Calculated properties

ordered Rb₀.₅K₁.₅SeBr₆ (P4̄m2, tetragonal) was studied in PET-OMat-S (machine-learned potential), where its volume equals 34.6 A^3/atom.
Within PBEsol, CoPd₂Ni (R3m, rhombohedral) is found to have a volume of 12.7 A^3/atom.
Experiment gives MoAlB (Cmcm) a volume of 11.61 Å³/atom (diffraction). Within PET-OMat-S (machine-learned potential), MoAlB MAB phase is found to have a volume of 11.7 A^3/atom.
Within PBE+D3(BJ), Ta₂NiSe₅ (Cmcm, orthorhombic) is found to have a volume of 21.2 A^3/atom.
Ta₂Nb₄C₃ (C2/m, monoclinic) was studied in PET-OMAD-S (machine-learned potential), where its volume equals 13.8 A^3/atom.
CsBaI₃ (Pnma, orthorhombic) was studied in WC, where its volume equals 47.4 A^3/atom.
Measurements on Mo (Im-3m) find a volume of 15.58 Å³/atom (diffraction). Within PBEsol, Mo is found to have a volume of 15.3 A^3/atom.
ordered Mg₀.₅Cd₀.₅S₀.₅Se₀.₅ (P3m1, trigonal) was studied in MACE-MPA-0 (machine-learned potential), where its volume equals 26.7 A^3/atom.